First-principles data

β-gallium nitride / GFN1-xTB (tight binding) / volume per atom: 12.9 Å^3/atom; vs experiment: GaN (P63mc): volume = 11.52 Å³/atom (diffraction)
vacancy-ordered double perovskite cesium tellurium iodide / DFT-PBE / volume per atom: 45.3 Å^3/atom
hexagonal BiCd3NAs2 (P-6m2, no. 187), at 1.5 GPa / DFT-r2SCAN / volume per atom: 25.9 Å^3/atom
hexagonal BVC2 (P63mc, no. 186) / r²SCAN+rVV10 / volume per atom: 9.0 Å^3/atom
tetragonal bismuth oxysulfide (Bi2O2S) (I4/mmm, no. 139) / r²SCAN+D4 / volume per atom: 17.6 Å^3/atom
tetragonal WVO5 (I4mm, no. 107), at 5 GPa / DFT-PBEsol / volume per atom: 15.9 Å^3/atom
hexagonal HfSiC2 (P63mc, no. 186), +1.6% biaxial strain in the (0001) plane / PET-MAD-S 1.6 (machine-learned potential) / volume per atom: 13.4 Å^3/atom
tetragonal SnIn5AgCu (P4mm, no. 99) / DFT-r2SCAN / volume per atom: 22.8 Å^3/atom
triclinic HFeO2 (P-1, no. 2) / PET-OMat-S (machine-learned potential) / volume per atom: 9.2 Å^3/atom; vs experiment: HFeO2 (Cmc21): volume = 9.32 Å³/atom (diffraction)
tetragonal NiW (P4/mmm, no. 123), -0.8% biaxial strain in the (001) plane / DFT-r2SCAN / volume per atom: 13.0 Å^3/atom
KSbO2 (C2/c) / DFT-PBEsol / volume per atom: 18.6 Å^3/atom
CuPt-type GaInP2, at 0.5 GPa / GFN1-xTB (tight binding) / volume per atom: 23.9 Å^3/atom
WTe2 (Pmn21), +2% uniaxial strain along [010] / r²SCAN+D3(BJ) / volume per atom: 26.3 Å^3/atom
rhombohedral ZnK4CSe (R3m, no. 160), -2% biaxial strain in the (0001) plane / DFT (LDA) / volume per atom: 27.5 Å^3/atom
monoclinic Sn8Cu3Au5 (C2/m, no. 12), -0.75% biaxial strain in the (001) plane / DFT-PBE / volume per atom: 21.9 Å^3/atom
trigonal titanium dioxide (TiO2) (P3121, no. 152) / DFT-r2SCAN / volume per atom: 17.9 Å^3/atom; vs experiment: TiO2 (P42/mnm): volume = 10.39 Å³/atom (300 K, diffraction)
orthorhombic AlGa2As3 (Imm2, no. 44), -1.6% uniaxial strain along [010] / GFN1-xTB (tight binding) / volume per atom: 23.0 Å^3/atom
monoclinic scandium aluminate (ScAlO3) (C2/m, no. 12), -1.6% biaxial strain in the (001) plane / DFT-PBE / volume per atom: 11.2 Å^3/atom; vs experiment: unstrained ScAlO3 (Pnma): volume = 9.30 Å³/atom (293 K, diffraction)
monoclinic SiGe (C2/c, no. 15) / DFT (LDA) / volume per atom: 18.8 Å^3/atom
monoclinic ScGa3In4N8 (Pm, no. 6) / MACE-MPA-0 (machine-learned potential) / volume per atom: 14.2 Å^3/atom
orthorhombic BiGaZr2 (Amm2, no. 38) / PET-MAD-S 1.6 (machine-learned potential) / volume per atom: 22.1 Å^3/atom
SC16 GaAs (Pa-3), +1.5% biaxial strain in the (111) plane / GFN1-xTB (tight binding) / volume per atom: 22.5 Å^3/atom; vs experiment: unstrained GaAs (F-43m): volume = 22.59 Å³/atom (diffraction)
orthorhombic WSnO5 (Pmn21, no. 31), -1.5% biaxial strain in the (010) plane / DFT-PBEsol / volume per atom: 13.7 Å^3/atom
rhombohedral germanium selenide / DFT-r2SCAN / volume per atom: 23.5 Å^3/atom; vs experiment: GeSe (Pnma): volume = 22.91 Å³/atom (diffraction)
orthorhombic PbSnSr2O6 (Pmm2, no. 25) / PW91 / volume per atom: 15.5 Å^3/atom
monoclinic ZnMgO2 (Cm, no. 8) / SevenNet-l3i5 (machine-learned potential) / volume per atom: 12.3 Å^3/atom
rhombohedral RuCdPSb (R3m, no. 160) / PET-OMAD-S (machine-learned potential) / volume per atom: 22.4 Å^3/atom
hexagonal nickel (Ni) (P63/mmc, no. 194), no spin / DFT-PBEsol / volume per atom: 10.3 Å^3/atom; vs experiment: Ni (Fm-3m): volume = 10.94 Å³/atom (293 K, diffraction)
SnReS3Se (P3m1) / rVV10 / volume per atom: 22.1 Å^3/atom
M-yttrium tantalate (C2/c, no. 15) / MACE-MPA-0 (machine-learned potential) / volume per atom: 12.7 Å^3/atom; vs experiment: YTaO4 (P2/c): volume = 12.25 Å³/atom (diffraction)
rhombohedral La2RuBiO6 (R3, no. 146), at 2.5 GPa / DFT-PBE / volume per atom: 14.6 Å^3/atom
monoclinic Sn2Ge3Se5 (C2/m, no. 12) / vdW-DF / volume per atom: 27.2 Å^3/atom